[r2SCAN] Th2Zn in I4/mcm: density = 10.89 g/cm³, ΔE vs. competing phases = -7 meV/atom, cohesive energy per atom = 4.62 eV atom⁻¹, DOS at the Fermi level = 0.92 per eV per atom
[HSE06] orthorhombic KSmHf₂O₆ in Pmn2₁ (remark: 4f levels left out): calculated smallest direct band-gap energy E_g,dir = 5.95 eV
[r²SCAN+rVV10] tetragonal Lu₅Pd₂Bi in I4/mcm: mean atomic volume = 23.9 Å³ per atom
[r²SCAN+rVV10] rhombohedral Ba₂PtI₂ in R3̄m: net spin moment = 0.00 μB/atom
[r²SCAN+rVV10] HfSn2S6 in P-3m1: heat of formation = -0.95 eV atom⁻¹
[r²SCAN+rVV10] cubic Cs₃NbS₄ in I4̄3m: density = 3.56 g/cm³, ΔE vs. competing phases = 68 meV/atom, cohesive energy per atom = 4.13 eV atom⁻¹
[AMSET (r²SCAN's bands fitted to HSE06's, with spin-orbit coupling)] zinc blende ZnS, temperature: 300, bands: hse06, carriers: holes, doping: 19: polar optical phonon (POP) fraction of intrinsic hole scattering at room temperature = 82 %, polar optical phonon scattering rate of holes in the pure crystal at room temperature = 60.8 per ps, p-type Seebeck coefficient S (10¹⁹ cm⁻³, 300 K, AMSET) = 359 μV K⁻¹
[r2SCAN] hexagonal TiOF₂ in P6̄m2: density = 2.79 g/cm³, ΔE vs. competing phases = 30 meV/atom, cohesive energy per atom = 5.86 eV atom⁻¹ [experiment: TiOF2 (cubic, Pm-3m): density = 3.09 g/cm³ (X-ray diffraction)]
[r²SCAN+rVV10] orthorhombic TlCuTe in Pnma: net spin moment = 0.00 μB/atom
[r2SCAN] K4P3H7 in R3: net spin moment = 0.00 μB/atom
[r²SCAN+rVV10] rhombohedral CsGa₇ in R3̄m: mean atomic volume = 22.6 Å³ per atom [experiment: volume = 22.97 Å³/atom (diffraction)]
[r²SCAN+D4] monoclinic WS₄ in C2: conduction-band density of states effective mass = 1.57 mₑ, minimum interband spacing to the next-higher band over near-edge electron states = 0.01 eV, CB to CB+1 separation ΔE at the CBM k-point = 0.01 eV, hole DOS mass = 1.93 mₑ, smallest energy separation to the next band among states near the valence band maximum = 0.30 eV, m_h* along the lightest direction = 1.11 mₑ